Calculated properties

With DFT (r2SCAN), we obtain for GaAl2N3 (#186) (biaxial ε∥ = -0.5%, (0001) plane) a calculated electronic band gap of 3.77 eV. As measured, GaAl2N3 (alloy, P63mc) has a band gap of 4.87 eV (film, optical transmittance and reflectance).

With DFT (r2SCAN), we obtain for Cd2HgBe2Te5 (#160) a conduction-band effective mass of 0.12 m0.

With BLYP, we obtain for AlNbO4 (#216) a shear modulus (VRH average) of 20.94 GPa, a VRH Young's modulus of 58.26 GPa, an elastic stiffness constant C11 of 107.2 GPa, an elastic stiffness constant C12 of 80.45 GPa and an elastic stiffness constant C44 of 28.28 GPa.

Calculations on Cu2ZnCdV2O8 (#12) (biaxial ε∥ = +4.5%, (001) plane) with DFT (LDA) yield a calculated minimum direct band gap of 1.370 eV.

With MACE-MPA-0 (machine-learned potential), we obtain for La3As2Sb (#164) an E_form of -1.47 eV per atom.

With MEAM (force field), we obtain for B19 VPt (ε_[001] = +4.5%, uniaxial) a wavenumber of the lowest-lying optical phonon at the Brillouin zone centre (negative if imaginary) of 77.86 cm^-1.

With PET-OMat-S (machine-learned potential), we obtain for SnSi4GeC4 (#8) (remark: without LO-TO splitting) a highest phonon wavenumber at q = 0 (without LO–TO splitting) of 814 cm^-1.

With r²SCAN+rVV10, we obtain for Cu3TaS3Se (R3m) (on the lattice of Cu3VS3Se) a calculated electronic band gap of 1.94 eV.